Calculated properties

Q: What does DFT-r2SCAN give for Cu2GeSe3 (C2, no. 5)?
A: The average volume per atom is 22 Å³ per atom.
As measured, Cu2GeSe3 (Cc) has a volume of 21.48 Å³/atom (293 K, diffraction).